Calculated properties

| crystal | space group | case | functional | volume per atom [Å^3/atom] | lab value |
|---|---|---|---|---|---|
| CdZn3Se4 | P-43m | - | HSE06 | 25 | - |
| MgSnSb2 | I-42d | nonmagnetic calculation | r2SCAN+rVV10 | 34 | - |
| TiS | P-6m2 | - | r2SCAN+rVV10 | 15 | TiS (R-3m): volume 14.86 Å³/atom (diffraction) |
| Li6Pt2Cu | R-3m | - | r2SCAN | 13 | - |
| Ag13Ga5 | Pm | - | r2SCAN+rVV10 | 17 | - |
| La2CuTe4 | P21 | - | r2SCAN+rVV10 | 30 | - |
| ZrSe15O32 | Cm | - | HSE06+D3 | 14 | - |
| HfPd | Pm-3m | - | r2SCAN | 18 | - |
| Cu2MgSiTeSe3 | Cm | - | HSE06 | 24 | - |
| La2Y3Ru2 | C2/c | - | r2SCAN | 28 | - |
| Ca2HgSe3 | Cc | - | r2SCAN+rVV10 | 33 | - |
| DyCo4In | F-43m | - | r2SCAN | 15 | - |
| GdTh5 | Cmmm | - | r2SCAN | 32 | - |
| NaBiTe2 | R-3m | - | r2SCAN | 33 | - |
| TiRh2Sn2 | Pmmn | - | r2SCAN | 18 | - |
| TiNiIr | P63/mmc | - | r2SCAN | 13 | - |